## Sb2Te3 (R-3m, no. 166)
LDA results
volume: 30.7 Å³ per atom
lab value: volume 31.24 Å³/atom (diffraction)

## Na2ZnS2 (Ibam)
HSE06 results
volume: 21.3 Å³ per atom

## CdRh2O4 (Fd-3m, no. 227)
HSEsol results
volume: 11.7 Å³ per atom

## Sr2Pt4As3 (I-4m2, no. 119)
r²SCAN results
volume: 20.7 Å³ per atom

## zavaritskite (BiOF)
r²SCAN results
volume: 14.5 Å³ per atom
lab value: volume 14.57 Å³/atom (diffraction)

## TlZnAsO4 (P21, no. 4)
r²SCAN results
volume: 16.1 Å³ per atom

## wurtsalt ZnZrN2
r²SCANh results
volume: 12.2 Å³ per atom

## LiCa3In (Cmcm, no. 63)
r²SCAN results
volume: 31.7 Å³ per atom

## L10 MnPd (P4/mmm, no. 123)
r²SCAN results
volume: 14.7 Å³ per atom
lab value: volume 14.84 Å³/atom (diffraction)

## Sc2RuZn3 (R-3m, no. 166)
r²SCAN results
volume: 16.2 Å³ per atom

## BeZnSn2As4 (I-42m, no. 121)
HSE06 results
volume: 23.7 Å³ per atom

## hcp Mg (P63/mmc, no. 194)
r²SCAN results
volume: 22.4 Å³ per atom
lab value: volume 23.24 Å³/atom (diffraction)

## CaMg3O4 (Imm2, no. 44)
r²SCAN results
volume: 12.4 Å³ per atom

## SrCaCuO3 (Imm2, no. 44)
r²SCAN+U results
volume: 13.5 Å³ per atom

## SrFe4Sb12 (Im-3)
r²SCAN results
volume: 23.1 Å³ per atom

## RbCuZrS3 (Cmcm, no. 63), treated as non-magnetic
r²SCAN results
volume: 22.8 Å³ per atom